First-principles data

ensemble Monte Carlo (on r2SCAN's valleys corrected by HSE06) gives Zn3CdSe4 (#121) (bands: hse06, direction: fastest, kelvin: 300, field: 100, length: 50) a transient electron drift velocity averaged over the initial 50 nm at 100 kV/cm of 3.56 10⁷ cm/s and an electron mobility parallel to the electric field (Monte Carlo) of 920 cm²/(V s).

r2SCAN meta-GGA predicts that Al4Rh3Ru (#229) (spin-orbit: if heavy) has a lowest principal value of ρ_e-ph at room temperature from r2SCAN with any correction for spin-orbit interaction of 3.03 uOhm cm, a maximum-to-minimum directional resistivity ratio from r2SCAN with any spin-orbit coupling correction of 1.00, a phonon-limited resistivity at 77 K from the Ziman formula (r2SCAN, including any spin-orbit correction) of 0.30 uOhm cm, a temperature coefficient of the phonon-limited resistivity at room temperature (r2SCAN, with any spin-orbit correction) of 0.407 % per K, a r2SCAN Drude scattering time τ of electrons at room temperature, including any SOC correction of 64.0 fs and a ħω_p (r2SCAN, incl. any SOC correction) of 5.02 eV.

first-order quasi-harmonic phonons in HSE06 (with r2SCAN's k-mesh correction) gives Mg4P6N12S (#217) a HSE06 volume at room temperature including vibrational effects of 12.44 Å^3/atom and a fraction of the positive contribution to thermal expansion canceled by modes with negative Grüneisen parameters at room temperature (HSE06) of 12 %. In experiments on it, the volume is 12.37 Å³/atom (diffraction).

r2SCAN meta-GGA predicts that AgSi2AsP2 (#9) has a magnetic moment per atom of 0.0 μ_B/atom.

HSE06 hybrid DFT gives B2CN2 (#31) a volume per atom of 6 Å^3/atom.

r2SCAN meta-GGA gives In4Se5 (I4/m) a volume per atom of 25 Å^3/atom.

r2SCAN+rVV10 gives ScBaSi (#129) a ΔH_f of -0.6 eV per atom.

r2SCAN meta-GGA gives Ga2Al3SI9 (P-1) a density of 3.85 g cm⁻³, a ΔE vs. competing phases of 35 meV per atom and an E_coh of 2.75 eV per atom.